Simulation summary

Task: estimate the rev-vdW-DF2 result for TaFePt2(100) surface [I4/mmm] (slab thickness = 7.7 Å).
Answer: magnetic moment 0.5 μB per atom

Task: estimate the LDA result for IrRh4 [I4/m].
Answer: density of states within about 0.2 eV of the Fermi level 1.257 states/eV per atom

Q: What does PET-MAD-S 1.6 (machine-learned potential) give for ThPt2B2C [I4/mmm]?
A: The formation energy is -0.7 eV per atom.

Task: estimate the PBEsol+D3(BJ) result for CaZnCl4 [I4_1/a] (remark: doubtful).
Answer: hole mass (harmonic mean over directions) 1.566 m_e

Task: estimate the HSE06 result for Ca2IrO4 [Cmmm].
Answer: calculated band gap 0.0 eV

Q: What does PET-MAD-S 1.6 (machine-learned potential) give for TiSiC2 [Pmc2_1]?
A: The lowest optical phonon at the zone centre (negative if imaginary) is 168.2 cm⁻¹.

Q: What does r²SCAN give for ZrFePd4 [F-43m]?
A: The formation energy is -0.2 eV per atom.

Q: What does r²SCAN give for As substituting for Se (site 3 of 3) in Cd4Se3Te [Pm] (1 in 12)?
A: The lattice constant a is 7.243 Å, the lattice constant b is 4.359 Å, the lattice constant c is 7.677 Å, the mean distance from the doped site to its 4 nearest neighbours is 2.586 Å and the change in volume per atom is -0.263 %.

Task: estimate the HSE06 result for Ir4Ni(10-11) surface [R-3m] (slab thickness = 7.0 Å) (remark: doubtful: it includes the strain energy of another functional's geometry).
Answer: surface energy 3.2 J/m²

Q: What does PET-OMAD-S (machine-learned potential) give for the (010) surface of Cd2HgSeTe2 [Cm] (6.8 Å film)?
A: The surface energy is 0.3 J/m².

Task: estimate the HSE06 result for a Ni dopant on a S site (site 3 of 3) in HfS3 (hafnium trisulphide) [P2_1/m] (Ni doping level: 8.33%).
Answer: calculated widest gap near the Fermi level 1.644 eV and calculated gap between filled and empty levels 1.644 eV
Measurements on undoped HfS3 (monoclinic P2_1/m, P21/m) find a band gap of 2.45 eV (single crystal, UV-VIS absorption).

Task: estimate the BEEF-vdW result for Ta3VCu2 [Amm2].
Answer: volume 16 Å³ per atom

Task: estimate the optPBE-vdW result for Y2CoNi3Si4 [P-4m2].
Answer: calculated band gap 0.0 eV

Q: What does r2SCAN+rVV10 give for TiCo7Al8 [Fd-3m] (far pair) (remark: doubtful: the reference from which the result counts may be unsound)?
A: The interaction energy of the pair (negative for attraction) is 0.826 eV.

Task: estimate the r²SCAN result for a neutral Nb vacancy in Zr4Nb2C3N3 [C2/m] (simulation box of 36 atoms).
Answer: density of states within about 0.4 eV of the Fermi level 0.203 states/eV per atom

Task: estimate the PBEsol+DMFT result for Ru2FeAl [R-3m].
Answer: largest lasting moment of a d shell in the paramagnet 2.515 μB and largest instantaneous moment of a d shell 2.770 μB